First-principles data

Formula & Symmetry & Functional & Remark & Total magnetic moment per atom [Bohr magnetons per atom] & lab value \\
\hline
Magnéli phase tetravanadium heptoxide & - & BEEF-vdW & - & 0.5 & - \\
CsCl-type IrY & - & r2SCANh & in its own antiferromagnetic order & 0.0 & - \\
Ag$_2$Gd & I4/mmm, no. 139 & HSE06+D3 & in its own antiferromagnetic order & 0.0 & - \\
L12 Rh$_3$Th & - & HSE06+D3 & - & 0.0 & - \\
C14 Mn$_2$Hf & - & SCAN & - & 0.1 & - \\
Sn$_3$Y$_5$ & P6$_3$/mcm, no. 193 & vdW-DF-cx & - & 0.0 & - \\
A15 V$_3$Ge & - & OFR2 & - & 0.0 & - \\
Pt$_2$Ce & Fd$\bar{3}$m, no. 227 & r2SCAN+D4 & - & 0.3 & - \\
Tb3Fe5O12 & Ia-3d & r2SCANh & 4f moments left out & 0.2 & saturation moment per atom = 0.91 μB (garnet) \\
lutetium manganite & P6$_3$cm, no. 185 & revPBE+D3 & - & 0.3 & - \\
vanadium metal & Im$\bar{3}$m, no. 229 & revTPSS & - & 0.0 & - \\
1T-titanium(IV) telluride & P$\bar{3}$m1, no. 164 & optB88-vdW & - & 0.0 & - \\
Mo$_5$Ge$_3$ & P6$_3$/mcm, no. 193 & SCAN & - & 0.1 & - \\
CsCl-type LuPd & Pm-3m & HSE06+D3 & - & 0.0 & - \\
CoB & Pnma & HSEsol & - & 0.0 & - \\
KYbSiS4 & P21 & optB88-vdW & - & 0.1 & - \\
Heusler-type trimanganese silicide & - & rev-vdW-DF2 & in its own antiferromagnetic order & 0.0 & - \\
Heusler MnCo$_2$Si & Fm$\bar{3}$m, no. 225 & HSE06+D3 & - & 1.3 & saturation moment per atom = 1.225 μB \\
molybdenum(III) bromide & Pmmn, no. 59 & rev-vdW-DF2 & in its own antiferromagnetic order & 0.0 & - \\
rock-salt europium monosulfide & - & PBEsol & - & 3.5 & saturation moment per atom = 3.5 μB (fcc) \\
rubidium tetrachlorocuprate(II) & Cmce, no. 64 & r2SCANh & - & 0.1 & - \\
elemental tantalum & Im$\bar{3}$m, no. 229 & RPBE & - & 0.0 & - \\
rhodochrosite (manganous carbonate) & R$\bar{3}$c, no. 167 & r2SCAN+D3 & D3 may have made this false; in its own antiferromagnetic order & 0.0 & - \\
Heusler AlNbNi$_2$ & - & LDA & - & 0.0 & - \\